First-principles data

Formula, Symmetry, Method, Result, experiment
Mg₂PdF₆, "P-31m, no. 162", r²SCAN+rVV10, ΔHf -2.91 eV per atom, -
CuS, P6522, DFT (PBE), ΔHf -0.07 eV per atom, "CuS (covellite, P63/mmc): formation enthalpy = -53.1 kJ/mol (298.15 K)"
YbAu, Cmcm, DFT (r2SCAN), magnetization M 0.00 μ_B/atom, -
Ba4NiCoN4, P4/mmm, DFT (PBE), atomic volume 21.6 Å³/atom, -
Cs₂LuCl₅, "Fddd, no. 70", DFT (PBE), ΔHf -2.18 eV per atom, -
TiP2S6, R3, DFT (r2SCAN), r2SCAN-calculated ε_inf 7.48, -
NiFeO(AsO4), P-1, hybrid DFT (HSE06), atomic volume 10.9 Å³/atom, -
Th2O3I2, P-3m1, r²SCAN+rVV10, calculated band gap 2.88 eV, -
Nd₃CoNi₂Ga₃, "P-62m, no. 189", DFT (PBE), bulk elastic modulus 83 GPa, -
Mg₃(O₂)₄, "R-3m, no. 166", DFT (r2SCAN), D_calc 2.80 g/cc; decomposition energy (negative if stable) 249 meV/atom; cohesive energy 3.92 eV per atom, -
NaTl₂YF₆, "Fm-3m, no. 225", DFT (PBE), ΔHf -2.90 eV per atom, -
LiV2F7, P-1, r²SCAN+rVV10, D_calc 3.82 g/cc; decomposition energy (negative if stable) 61 meV/atom; cohesive energy 5.00 eV per atom, -
W₂CoNiSi₂, "Ama2, no. 40", DFT (r2SCAN), site magnetic moment (max.) 0.64 Bohr magnetons; μ0M 0.14 T; magnitude of the spin polarization at the Fermi level 35 %; energy by which FM order is favored over the best competing order 11 meV per magnetic atom, -
MnCN₂, "R-3m, no. 166", r²SCAN+rVV10, ΔHf -0.34 eV per atom, -
NbMnPt₂Sn₂, "I-42d, no. 122", DFT (PBE), magnetization M 0.67 μ_B/atom, -
Cs2NaInSb2, Ibam, hybrid DFT (HSE06), calculated minimum direct energy gap 1.39 eV, -
Cs₂TlI₃, "Cmc2₁, no. 36", DFT (PBE), atomic volume 68.8 Å³/atom, -
MnCo2, P-3m1, DFT (r2SCAN), D_calc 8.22 g/cc; decomposition energy (negative if stable) -32 meV/atom; cohesive energy 4.37 eV per atom; total DOS at the Fermi energy 0.18 per eV per atom, -
Cd₂VO₃(PO₄), "P2₁/m, no. 11", r²SCAN+U, D_calc 4.77 g/cc; decomposition energy (negative if stable) -14 meV/atom, -
CsSnS2, C2, r²SCAN+rVV10, atomic volume 35.3 Å³/atom, -
Y2MnPd3Si4, P-4m2, DFT (r2SCAN), magnetization M 0.00 μ_B/atom, -
NaInTeSe, "I2₁2₁2₁, no. 24", HSEsol, calculated minimum direct energy gap 2.22 eV; calculated band gap with SOC 2.06 eV; D_calc 4.32 g/cc; decomposition energy (negative if stable) 18 meV/atom, -
CrTiO₄, "I4₁md, no. 109", DFT (r2SCAN), ΔHf -2.70 eV per atom, -
LiH₂AsO₄, "P1, no. 1", r²SCAN+rVV10, atomic volume 10.3 Å³/atom, LiH2AsO4 (Pna21): volume = 11.31 Å³/atom (diffraction)